Within GGA-PBE, Pt8Ge3Si5 in Pm, no. 6 is found to have an energy of formation of -0.59 eV per atom. Within r2SCAN meta-GGA, MnCdO2 in C2/m, no. 12 (+1.6% uniaxial strain along [100]) is found to have a net moment of 0.00 μB per atom. A free-standing 2D crystal of Ti2Te3S (on the lattice of Mo2Te3S) was studied in GGA-PBEsol, where its mean distance to the nearest neighbour equals 2.551 Å, its height between the outermost atoms equals 3.896 Å and its mean distance from the Ti site to its 6 nearest neighbours equals 2.662 Å. cinnabar-type HgSe in P3_121, no. 152 (+4.5% biaxial strain in the (10-10) plane) was studied in GGA-PBEsol, where its lowest optical phonon at the zone centre (negative if imaginary) equals 20.85 cm⁻¹. When MgGeO3 (Pbca) is measured, the optical gap is 5.68 eV (polycrystal, 295 K, diffuse reflectance). Within HSE06@PBE, clinopyroxene MgGeO3 is found to have a computed band gap of 4.17 eV. NaCsF2 in P4/mmm, no. 123 was studied in GGA-PBE, where its volume equals 22.9 Å³ per atom. Within GGA-PBE, Nb2CaBaO6 in P4/mmm, no. 123 is found to have a density of states within about 0.2 eV of the Fermi level of 0.235 states/eV per atom. Experiment gives MgGeN2 (Pna21) a band gap of 4.28 eV (film, optical transmittance). Within HSE06@PBE, MgGeN2 in R-3m, no. 166 (-2% biaxial strain in the (0001) plane) is found to have a computed smallest direct gap of 4.382 eV. Within MACE-MPA-0 (machine-learned potential), SnPdSc in F-43m, no. 216 is found to have a longitudinal speed of sound in a polycrystal of 4.130 km/s, a transverse speed of sound in a polycrystal of 2.034 km/s and an elastic Debye temperature of 241.4 K. Bi2SrBaSb2 in Cm, no. 8 was studied in GGA-PBE, where its energy of formation equals -0.56 eV per atom. AlIn2N2As in P3m1, no. 156 was studied in GGA-PBEsol (remark: without LO-TO splitting), where its top optical phonon equals 593 cm⁻¹. Within GGA-PBEsol, GeSi7 in Cm, no. 8 (at 2 GPa) is found to have a lowest optical phonon at the zone centre (negative if imaginary) of 86.25 cm⁻¹. Within GGA-PBE, NbLaBa2O6 in C2/m, no. 12 (-3.6% biaxial strain in the (001) plane, other dimensions held) is found to have a hole mass (harmonic mean over directions) of 2.574 m_e, an energy relative to the unstrained cell of 37.24 meV/atom and a mean in-plane stress, positive in tension of -10.81 GPa. Within GGA-PBEsol, NbAs2 in I4/mmm, no. 139 is found to have an elastic constant C13 of 76.93 GPa, an elastic constant C33 of 311.5 GPa, an elastic constant C44 of 85.21 GPa, a Poisson's ratio (Hill average) of 0.232, a longitudinal speed of sound in a polycrystal of 5.904 km/s and a transverse speed of sound in a polycrystal of 3.487 km/s. When unstrained PtFe (P4/mmm) is measured, the net moment is 1.7 μB/atom. Within PW91, fct PtFe (+1% biaxial strain in the (001) plane, other dimensions held) is found to have a net moment of 1.60 μB per atom. InAl5As3P3 in P1, no. 1 (+3.6% uniaxial strain along [100]) was studied in PBE0@PBE, where its computed smallest direct gap equals 2.968 eV. Within PET-OMAD-S (machine-learned potential), ScInN2 in Cm (remark: without LO-TO splitting) is found to have a top optical phonon of 579 cm⁻¹. TiHfLaKO6 in F-43m, no. 216 (at 6 GPa) was studied in SevenNet-l3i5 (machine-learned potential), where its volume equals 12.7 Å³ per atom. Within GGA-PBEsol, AgLi3 in P63/mmc is found to have an energy of formation of -0.12 eV per atom. Within PBE+D3(BJ), Sb2SSeI2 in Pmn2_1, no. 31 (+2.4% uniaxial strain along [010]) is found to have a mean electron mass of 0.32 electron masses. Within GGA-PBEsol, a free-standing 2D crystal of H2MnO2 (+2% biaxial strain in its plane) is found to have a height between the outermost atoms of 4.007 Å, a shortest distance from Mn to its first shell of neighbours of 2.192 Å and a longest distance from Mn to its first shell of neighbours of 2.192 Å. A free-standing 2D crystal of MoSeTe (+1% biaxial strain in its plane) was studied in GGA-PBEsol, where its computed band gap equals 1.31 eV. Within GGA-PBE, ReMoS4 in P-6m2, no. 187 (remark: doubtful: it includes the strain energy of another functional's geometry) is found to have an energy of formation of -0.59 eV per atom. Within revPBE, Cu2AgPd in P4/mmm, no. 123 is found to have a density of states within about 0.2 eV of the Fermi level of 0.284 states/eV per atom.